DFT results

Formula & Space group & System & Functional & Remark & Result & experiment \\
\hline
tetragonal Al$_{8}$Sn & I4/mmm & - & r²SCAN+rVV10 & - & volume 17.1 Å³ per atom & - \\
orthorhombic Ca$_{2}$Ga$_{2}$O$_{5}$ & Ima2 & - & HSE06+BSE & - & reflectance at 589 nm 10.08 %; refractive index at 589 nm 1.930 & - \\
orthorhombic F$_{2}$STh & Pmmn & - & SevenNet-l3i5 (machine-learned potential) & - & volume 16.4 Å³ per atom & - \\
monoclinic Ca$_{2}$Cu$_{2}$Hg$_{3}$ & C2/m & - & r²SCAN & - & density 8.881 g/cm³; mean distance to the nearest neighbour 2.792 Å; lattice constant a 10.32 Å; lattice constant b 4.275 Å; lattice constant c 7.451 Å; β of the conventional cell 113.0 ° & - \\
triclinic GaMgSScSe$_{2}$Te & P1 & - & HSE & - & volume 28.5 Å³ per atom & - \\
monoclinic HfSSe$_{3}$Ti & Pm & - & r²SCAN+D3(BJ) & - & lattice constant a 6.045 Å; lattice constant b 3.617 Å; lattice constant c 6.258 Å; density 6.011 g/cm³; mean distance to the nearest neighbour 2.520 Å; β of the conventional cell 90.06 ° & - \\
trigonal MgSe$_{2}$Zn & P3m1 & +3% uniaxial strain along [0001] & vdW-DF-C09 & - & calculated smallest direct gap 1.664 eV & - \\
orthorhombic BrHgI & Cmc2$_{1}$ & - & r²SCAN+D3(BJ) & - & volume 36.5 Å³ per atom & - \\
trigonal PbSe$_{3}$Sn$_{2}$ & P$\bar{3}$m1 & - & RPA@r²SCAN & - & formation energy -0.48 eV per atom & - \\
trigonal Hf$_{2}$Se$_{10}$SnV$_{2}$ & P$\bar{3}$m1 & - & r²SCAN+rVV10 & - & volume 23.6 Å³ per atom & - \\
C14H14N4O4 & P-1 & - & r²SCAN+D3(BJ) & - & longest distance from N to its first shell of neighbours 1.415 Å & - \\
hexagonal Fe$_{3}$In & P6$_{3}$/mmc & spins up-up-down & GGA-PBEsol & - & mean distance to the nearest neighbour 2.485 Å & - \\
orthorhombic HfPtTi$_{2}$ & Ama2 & - & LDA & - & density of states within about 0.2 eV of the Fermi level 1.257 states/eV per atom & - \\
cubic CZn$_{4}$ & Pm$\bar{3}$m & - & PET-OMAD-S (machine-learned potential) & - & volume 13.7 Å³ per atom & - \\
orthorhombic Co$_{3}$NiTa$_{4}$ & Amm2 & - & GGA-PBEsol & - & density of states within about 0.2 eV of the Fermi level 0.887 states/eV per atom & - \\
hexagonal CuLa$_{3}$S$_{7}$Zr & P6$_{3}$ & +2.4% biaxial strain in the (10-10) plane, other dimensions held & PET-MAD-S 1.6 (machine-learned potential) & doubtful & energy relative to the unstrained cell 9.757 meV/atom; mean in-plane stress, positive in tension 2.571 GPa & - \\
triclinic Pt$_{2}$S$_{6}$SeTeV$_{2}$ & P1 & spins ferromagnetic & r²SCAN & - & density of states within about 0.4 eV of the Fermi level 0.246 states/eV per atom; spin polarisation near the Fermi level 55.85 %; largest spin moment on one atom 1.228 μB & - \\
Zn3P2O8 & P-1 & -1.5% uniaxial strain along [010] & GW (G₀W₀@r²SCAN) & - & calculated smallest direct gap 6.393 eV & - \\
A15 triniobium tin & Pm$\bar{3}$n & - & r²SCAN+SOC & - & density of states within about 0.2 eV of the Fermi level 1.378 states/eV per atom & - \\
antiperovskite Ca$_{3}$OSn & Pm$\bar{3}$m & at 2 GPa & mBEEF & - & volume 22.3 Å³ per atom & Ca3OSn (Pm-3m) at ambient pressure: volume = 22.59 Å³/atom (diffraction) \\
Pt10NiPd & P2/m & - & CHGNet 0.3.0 (machine-learned potential) & doubtful: it relaxed to a cell whose proportions differ from the given one's by over 8% & energy relative to the Cm order 42.83 meV/atom & - \\
orthorhombic BaH$_{5}$RhSr & Imm2 & +2.4% uniaxial strain along [100] & vdW-DF-cx & - & calculated band gap 0.55 eV & - \\
MnGa2Al6 & P-62c & - & SOGGA & - & volume 15.2 Å³ per atom & - \\
MgCdHg4S6 & Cm & - & HSE & - & calculated smallest direct gap 1.381 eV & - \\